Calculated properties

Calculations on CsGaI4 in #23 with DD-r²SCANH with spin-orbit coupling yield a DD-r²SCANH Eg(min. direct) − Eg(fundamental) of 0.42 eV.
Calculations on Cu3P in P63/mmc with DFT (r2SCAN) yield a V/N of 12.5 A^3/atom. In the lab, Cu3P (P63cm) shows a volume of 12.61 Å³/atom (diffraction).
With r²SCAN, from the Fermi surface, we obtain for TiNi2Si2 in #139 a ⟨ħω_p⟩ of 4.50 eV.
Calculations on CaHf(H2PO2)6 in #148 with DFT (r2SCAN) yield a formation energy of -1.52 eV per atom.
Calculations on Li2NiRu3Si2 in #166 with DFT (r2SCAN) (remark: the magnetic order is undecided) yield a largest atom-resolved magnetic moment of 0.48 μ_B, a μ0M of 0.12 T, an absolute spin polarisation at the Fermi level of 27 % and an E(lowest non-FM order) − E(FM) of 1.3 meV per magnetic atom.
Calculations on BaCd2 in #74 with DFT (PBEsol) yield a logarithmic average phonon frequency ω_log of 6.0 meV, a λL (clean limit) of 82 nm, an intrinsic coherence length ξ0 of 4062 nm, an electron–phonon coupling constant times mean square phonon energy of 24 meV² and a pair-breaking current density in the absence of defects of 0 MA/cm².
With r²SCAN+rVV10, we obtain for Na2WO4 in #227 a formation energy of -2.36 eV per atom. Experimentally, it has a formation enthalpy of -369 kcal/mol (298 K).
Calculations on RbF3 in #141 with hybrid DFT (HSE06) yield a theoretical energy gap of 4.47 eV.